crystal	symmetry	case	theory	remark	result	observed
trigonal ordered Zr$_{0.5}$Hf$_{0.5}$NbN$_{2}$	No. 156	-	r2SCAN meta-GGA	-	formation energy -1.56 eV/atom	-
MgPb2SnS4	C2/m	at 3 GPa	rMS-RPBEl	-	computed direct gap E$_{g}$,dir 0.829 eV	-
tetragonal LaYV$_{2}$O$_{8}$	No. 119	at 3 GPa	r2SCAN meta-GGA	without LO-TO splitting	highest optical phonon frequency at Γ 925 cm⁻¹	-
rhombohedral SrAg$_{2}$Ga	No. 166	-	r2SCAN+D3(BJ)-ATM	-	mean atomic volume 24.0 A^3/atom	-
VMoNbC3	Imm2	-	GGA-PBEsol	-	bulk modulus 332 GPa	-
trigonal SrCd$_{2}$N$_{2}$	No. 164	on the lattice of SrCa2N2	r2SCAN meta-GGA	-	average nearest-neighbor distance 2.497 Å; average distance from the Cd site to its 4 nearest neighbors 2.458 Å	-
monoclinic ordered CuIn$_{0.5}$Ga$_{0.5}$Se$_{0.5}$S$_{1.5}$	No. 8	-	r2SCAN meta-GGA	-	CBM effective mass 0.11 m_0	-
tetragonal HfTi$_{4}$MoN$_{6}$	No. 123	-	GGA-PBEsol	without LO-TO splitting	highest optical phonon frequency at Γ 634 cm⁻¹	-
KBa2AsO5	Immm	-	HSE06 hybrid DFT	-	computed band-gap energy 3.77 eV	-
hexagonal LaNiSn	No. 194	-	GGA-PBEsol	-	lowest ω$_{opt}$(Γ) (< 0 if imaginary) 53.07 cm⁻¹	-
Sc3Sb2Se	Immm	-1.2% uniaxial strain along [100]	HSE06 hybrid DFT	-	mean atomic volume 23.4 A^3/atom	-
hexagonal Mg$_{2}$Al	No. 194	-	r2SCAN meta-GGA	-	out-of-plane (c-axis) ρλ product 8.069 10⁻¹⁶ Ω m²	-
hexagonal Ti$_{2}$V$_{3}$CN$_{4}$	No. 187	-	rev-vdW-DF2	-	average DOS within approximately ±0.2 eV of the Fermi level 0.506 states/eV per atom; spin polarization ratio near the Fermi energy 14.96 %; highest spin magnetic moment among all atomic sites 0.375 μB	-
reidite-type HfSiO$_{4}$	-	-	r2SCAN meta-GGA	without LO-TO splitting	highest optical phonon frequency at Γ 900 cm⁻¹	HfSiO4 (I41/amd): highest zone-centre phonon 1022 cm⁻¹ (powder, Raman spectroscopy)
CdHgBe4S6	P3m1	-	GGA-PBEsol	-	formation energy -0.75 eV/atom	-
tetragonal Cr$_{3}$WSb$_{8}$	No. 89	-2.4% biaxial strain in the (110) plane	DFT-LDA	-	average DOS within approximately ±0.4 eV of the Fermi level 0.728 states/eV per atom; spin polarization ratio near the Fermi energy 22.56 %; highest spin magnetic moment among all atomic sites 2.694 μB	-
cubic SrLu$_{2}$Se$_{4}$	No. 227	-	r2SCAN meta-GGA	without LO-TO splitting	highest optical phonon frequency at Γ 201 cm⁻¹	-
cubic LuRu$_{3}$B	No. 221	on the lattice of HfRu3B	r2SCAN meta-GGA	-	average nearest-neighbor distance 2.215 Å; average distance from the Lu site to its 12 nearest neighbors 2.893 Å	-
rhombohedral Ba$_{3}$As$_{2}$O$_{8}$	No. 166	-	PET-OMAD-S (machine-learned potential)	-	mean atomic volume 15.7 A^3/atom	volume 15.63 Å³/atom (diffraction)
triclinic Cu$_{2}$BiAlOSe$_{3}$	No. 1	-	HSE06 hybrid DFT	-	CBM effective mass 0.47 m_0	-
zinc-blende AlAs	-	-1.5% uniaxial strain along [110]	GGA-PBEsol	-	mean atomic volume 22.7 A^3/atom	unstrained AlAs (F-43m): volume 22.67 Å³/atom (diffraction)
rhombohedral Ba$_{2}$OsBiO$_{6}$	No. 148	-0.75% uniaxial strain along [1-100]	r2SCAN+D3(BJ)	not the ground state; doubtful: the cells may differ in a second way, such as a distortion that only some of them made, so their differences needn't come from the stated change	computed band-gap energy 1.04 eV	-
trigonal ordered YIn$_{1.5}$Ga$_{1.5}$N$_{4}$	No. 156	-	GGA-PBEsol	-	CBM effective mass 0.13 m_0	-
rhombohedral YSc$_{2}$AlO$_{6}$	No. 146	-	r2SCANh	-	computed band-gap energy 5.82 eV	-
orthorhombic TaVAl	No. 74	-	DFT-LDA	-	formation energy -0.20 eV/atom	-
monoclinic Ga$_{3}$AlN$_{3}$As	No. 8	-	GGA-PBEsol	without LO-TO splitting	highest optical phonon frequency at Γ 620 cm⁻¹	-
cubic ZrNbVW	No. 216	-	GGA-PBEsol	-	mean atomic volume 16.7 A^3/atom	-
monoclinic Ba$_{2}$LaNbO$_{6}$	No. 12	-	r2SCAN+D3(BJ)	-	mean atomic volume 16.0 A^3/atom	volume 16.10 Å³/atom (diffraction)
orthorhombic V$_{2}$Co$_{3}$Ni	No. 65	at 10 GPa	r2SCAN meta-GGA	-	lowest ω$_{opt}$(Γ) (< 0 if imaginary) 159.7 cm⁻¹	-
monoclinic Al$_{2}$SSe$_{2}$	No. 9	+2% biaxial strain in the (010) plane	r2SCAN+D3(BJ)	without LO-TO splitting	highest optical phonon frequency at Γ 493 cm⁻¹	-
rhombohedral Ga$_{2}$Al$_{5}$As$_{2}$Sb$_{5}$	No. 160	+2.4% uniaxial strain along [0001], other dimensions held	PET-OMat-S (machine-learned potential)	-	lowest ω$_{opt}$(Γ) (< 0 if imaginary) 28.87 cm⁻¹	-
SC16 GaAs	Pa-3	-	DFT-LDA	doubtful: it includes the strain energy of another functional's geometry	energy difference ΔE with respect to the zincblende phase 130.9 meV per atom	-